First-principles data

Calculations on Pb2Na2K2PN3 (Fmm2) with PET-MAD-S 1.6 (machine-learned potential) yield an average volume per atom of 23.1 Å³ per atom.
Calculations on CsRb3Au7Sn2 (R3m) with PET-OMat-S (machine-learned potential) yield an average volume per atom of 32.1 Å³ per atom.
Experiment gives Bi2ZnBa2 (Ibam) a volume of 36.96 Å³/atom (200 K, diffraction). With PET-OMAD-S (machine-learned potential), we obtain for Bi2ZnBa2 (Ibam) an average volume per atom of 36.6 Å³ per atom.
Calculations on GaInSc3N5 (Cm) with PET-OMAD-S (machine-learned potential) yield an average volume per atom of 11.1 Å³ per atom.
With MACE-MPA-0 (machine-learned potential), we obtain for GeSi2 (C2/m) an average volume per atom of 21.4 Å³ per atom.
Calculations on In2GaAlAs3N (Pm) with MACE-MPA-0 (machine-learned potential) yield an average volume per atom of 22.5 Å³ per atom.
Calculations on AlSrGe (P-6m2) with SevenNet-l3i5 (machine-learned potential) yield an average volume per atom of 25.8 Å³ per atom.
Experimentally, NbC (Fm-3m) has a volume of 11.16 Å³/atom (diffraction). With DFT (PBEsol), we obtain for NbC (niobium monocarbide) (F-43m) an average volume per atom of 13.8 Å³ per atom.
With MACE-MPA-0+D3(BJ) (machine-learned potential), we obtain for Cs2Pt3S2Se2 (Fmm2) an average volume per atom of 26.6 Å³ per atom.
Calculations on InAlAsSb (R3m) with PET-OMat-S (machine-learned potential) yield an average volume per atom of 29.7 Å³ per atom.
Calculations on Al2In2P3As (Cm) with GFN1-xTB (tight binding) yield an average volume per atom of 24.0 Å³ per atom.
Calculations on Ga2In4P3As3 (Cm) with TPSS yield an average volume per atom of 25.8 Å³ per atom.
Experiment gives Pt5La (P6/mmm) a volume of 18.42 Å³/atom (diffraction). Calculations on Pt5La (P6/mmm) with DFT (r2SCAN) yield an average volume per atom of 18.7 Å³ per atom.
Calculations on NbZrHfN3 (C2) with DFT (PBEsol) yield an average volume per atom of 11.2 Å³ per atom.
Measurements on ZnS (P63mc) find a volume of 19.81 Å³/atom (4-layer polytype, diffraction). With MACE-MPA-0 (machine-learned potential), we obtain for 4H-ZnS (P63mc) an average volume per atom of 20.2 Å³ per atom.
With DFT (PBE), we obtain for Zr3Ru3VSi2 (P-62m) an average volume per atom of 16.3 Å³ per atom.
Calculations on MnLaSi (P4/nmm) with MACE-MPA-0 (machine-learned potential) yield an average volume per atom of 21.0 Å³ per atom.
With RPBE, we obtain for CsRbMg2Br3I3 (P-6m2) an average volume per atom of 43.6 Å³ per atom.
Calculations on Ni2CoFe2 (I4/mmm) with MACE-MPA-0 (machine-learned potential) yield an average volume per atom of 11.5 Å³ per atom.
With DFT (PBEsol), we obtain for SnGeSi6O16 (C2) an average volume per atom of 15.3 Å³ per atom.
Calculations on Cu4Ag2RhCo (P4/nmm) with DFT (PBEsol) yield an average volume per atom of 12.9 Å³ per atom.
Calculations on GaIn4SbAs4 (Imm2) with DFT (PBEsol) yield an average volume per atom of 28.1 Å³ per atom.
Calculations on BaSrZrSnO6 (F-43m) with DFT (PBE) yield an average volume per atom of 14.5 Å³ per atom.
Calculations on SnSiO4 (P21) with DFT (PBEsol) yield an average volume per atom of 14.7 Å³ per atom.